Calculated properties

Calculations on MnFe<sub>2</sub>Co<sub>4</sub>Ni<sub>5</sub> [Pmmm, no. 47] (+2.4% uniaxial strain along [001]) with PBEsol yield a longest distance from Fe to its first shell of neighbours of 2.482 Å and a mean transverse strain of -0.801 %.
With PBE, we obtain for BeMn<sub>2</sub>S<sub>2</sub>Se [P3m1, no. 156] (remark: not the ground state) a volume of 20.4 Å³/atom.
With LDA, we obtain for WHfS2Se2 [P3m1] (on the lattice of WMoS2Se2) a theoretical band gap of 0.00 eV.
Calculations on WSSe [P-6m2] (+0.8% biaxial strain in the (0001) plane) with PBE+D3(BJ) yield an energy relative to the unstrained cell of 1.788 meV/atom and a mean in-plane stress, positive in tension of 2.083 GPa.
Calculations on PdNiSi<sub>2</sub> [Pmn2<sub>1</sub>, no. 31] (+5.4% shear strain between [001] and [100]) with PBE yield a density of states within about 0.2 eV of the Fermi level of 0.321 states/eV per atom, an energy relative to the unstrained cell of 10.97 meV/atom and a shear stress of 4.706 GPa.
Calculations on an atomically thin sheet of HfZrSn<sub>2</sub>Se<sub>8</sub> (-2.4% uniaxial strain along a shortest lattice vector) with LDA yield a work function of 5.93 eV.
Calculations on CuCrTe2 [P-4m2] (+2% uniaxial strain along [100], other dimensions held) with LDA yield a density of states within about 0.2 eV of the Fermi level of 0.494 states/eV per atom, a spin polarisation near the Fermi level of 99.54 % and a largest spin moment on one atom of 3.562 μB.
Calculations on TiW2MoS8 [P3m1] (-3% uniaxial strain along [11-20]) with optB88-vdW yield a volume of 18.2 Å³/atom.
Calculations on Cu<sub>2</sub>Co<sub>3</sub>Ni<sub>3</sub> [R-3m, no. 166] with PBE yield a net moment of 0.86 μB/atom.
With MACE-MPA-0 (machine-learned potential), we obtain for Na<sub>4</sub>GeO<sub>3</sub> [Cc, no. 9] a lowest optical phonon at the zone centre (negative if imaginary) of 62.31 cm⁻¹.
With revPBE, we obtain for AuGaSe<sub>2</sub> [P3m1, no. 156] (remark: doubtful: it includes the strain energy of another functional's geometry) an energy of formation of -0.22 eV/atom.
Calculations on Al<sub>4</sub>PAs<sub>2</sub>Sb [I-42m, no. 121] with PBEsol yield an energy of formation of -0.37 eV/atom.
Calculations on NaNbS<sub>2</sub> [P6<sub>3</sub>/mmc, no. 194] (on the lattice of NaNbSe2) with PET-OMat-S (machine-learned potential) yield a shear modulus (Hill average) of 28.91 GPa, a Young's modulus (Hill average) of 70.11 GPa, an elastic constant C11 of 105.7 GPa, an elastic constant C12 of 34.04 GPa, an elastic constant C13 of 5.26 GPa and an elastic constant C33 of 77.26 GPa.
With PBEsol, we obtain for SnSi2O6 [C2] (+1% uniaxial strain along [001]) (remark: doubtful) a hole mass (harmonic mean over directions) of 3.247 m_e.
Calculations on Ba4RuCoO8 [Cmmm] with PBE+U yield a volume of 15.8 Å³/atom.
With r²SCAN, we obtain for PNbS<sub>4</sub> [I-4, no. 82] (+2% biaxial strain in the (001) plane, other dimensions held) (remark: doubtful: the gap is so narrow that the bands may be crossed or inverted) a theoretical smallest direct gap of 0.215 eV.
With PBEsol, we obtain for Ti12In2TlSn [P-6m2] (+1.5% uniaxial strain along [0001]) a density of states within about 0.4 eV of the Fermi level of 1.216 states/eV per atom, an energy relative to the unstrained cell of 2.385 meV/atom and a uniaxial stress, positive in tension of 2.847 GPa.
With MACE-MPA-0 (machine-learned potential), we obtain for wurtzite magnesium monoxide a bulk modulus of 120 GPa. As measured, MgO (phase not stated) has a bulk modulus of 163.9 GPa (single crystal, 173 K, from single-crystal elastic constants).
With MS2, we obtain for Al2PSb [P3m1] (-1.5% uniaxial strain along [11-20]) a mean electron mass of 0.19 m_e.
Calculations on Sn<sub>2</sub>OF<sub>2</sub> [C2/m, no. 12] with LDA (remark: doubtful: it includes the strain energy of another functional's geometry) yield an energy of formation of -2.06 eV/atom.
With PBE+D3(BJ), we obtain for Pt3S2Se4 [P3m1] (+1% biaxial strain in the (0001) plane) a volume of 19.0 Å³/atom.
With LDA, we obtain for HgCdSeTe [P4/mmm, no. 123] a volume of 24.5 Å³/atom.
Calculations on Y<sub>2</sub>ScInN<sub>4</sub> [P2/m, no. 10] with PBEsol yield a shortest distance from N to its first shell of neighbours of 2.304 Å and a longest distance from N to its first shell of neighbours of 2.426 Å.
With HSE06, we obtain for β-iron monoselenide [P4/nmm, no. 129] (remark: doubtful) a theoretical band gap of 0.00 eV.
Calculations on zincblende Sn<sub>0.5</sub>Ge<sub>0.5</sub> with PBE yield a shear modulus (Hill average) of 28.91 GPa, a Young's modulus (Hill average) of 71.77 GPa, an energy relative to the P3m1 structure of -51.65 meV/atom, a Poisson's ratio (Hill average) of 0.241, a Vickers hardness (empirical estimate) of 4.366 GPa and a longitudinal speed of sound in a polycrystal of 3.993 km/s.
Calculations on La2PtO4 [I4/mmm] with MACE-MPA-0 (machine-learned potential) yield a volume of 15.5 Å³/atom.
Calculations on In<sub>5</sub>AlSb<sub>4</sub>As<sub>2</sub> [Cm, no. 8] with PET-OMAD-S (machine-learned potential) yield an energy of formation of -0.11 eV/atom.
Calculations on HfTiNi<sub>2</sub>Sn<sub>2</sub> [Pmn2<sub>1</sub>, no. 31] (+4.5% biaxial strain in the (100) plane, other dimensions held) with PBE (remark: without LO-TO splitting) yield a top optical phonon of 216 cm-1.
With PBE, we obtain for Ta<sub>2</sub>CSi [Pmm2, no. 25] an energy of formation of -0.18 eV/atom.
Calculations on Ba<sub>2</sub>CaMoO<sub>6</sub> [Fm-3m, no. 225] with PBEsol (remark: without LO-TO splitting) yield a top optical phonon of 801 cm-1. In the lab, it shows a highest zone-centre phonon of 802 cm⁻¹ (powder, Raman).
Calculations on spinel GeFe<sub>2</sub>O<sub>4</sub> with r²SCAN yield a net moment of 1.14 μB/atom.
Calculations on KInSn [F-43m, no. 216] with PBEsol (remark: without LO-TO splitting) yield a top optical phonon of 168 cm-1.